{"formula": "CaPbHfTiO6", "sg": "I-4", "case": "+2% (110) biaxial strain", "xc": "PET-MAD-S 1.6+D3(BJ) (machine-learned potential)", "energy relative to the unstrained cell [meV/atom]": 8.519, "mean in-plane stress, positive in tension [GPa]": 5.108}
{"formula": "HfZrGeSiS8", "sg": "I-4", "xc": "MACE-MPA-0 (machine-learned potential)", "lowest optical phonon at the zone centre (negative if imaginary) [cm⁻¹]": 70.18}
{"formula": "CaGeP2", "sg": "P3m1", "xc": "PET-OMat-S (machine-learned potential)", "bulk modulus [GPa]": 39}
{"formula": "TaTi3", "sg": "Fm-3m", "xc": "MACE-MPA-0 (machine-learned potential)", "volume [Å³ per atom]": 17.2}
{"formula": "HfSSe", "sg": "P21/m", "case": "[001] axis strained uniaxially by +1.6%", "xc": "r2SCAN+rVV10", "energy relative to the unstrained cell [meV/atom]": 2.381, "uniaxial stress, positive in tension [GPa]": 2.046}
{"formula": "hcp Ti", "case": "[11-20] axis strained uniaxially by +3%", "xc": "GFN1-xTB (tight binding)", "energy relative to the unstrained cell [meV/atom]": 8.540, "uniaxial stress, positive in tension [GPa]": 4.434}
{"formula": "A15 Nb3Si", "xc": "DFT (LDA)", "volume [Å³ per atom]": 15.9, "lab value": "Nb3Si (Pm-3m): volume 18.79 Å³/atom (diffraction)"}
{"formula": "alpha-CuAlCl4", "case": "[001] axis strained uniaxially by +1%", "xc": "DFT-PBE", "calculated smallest direct gap [eV]": 2.827, "lab value": "unstrained CuAlCl4 (P-42c): optical gap 4.39 eV (powder, diffuse reflectance)"}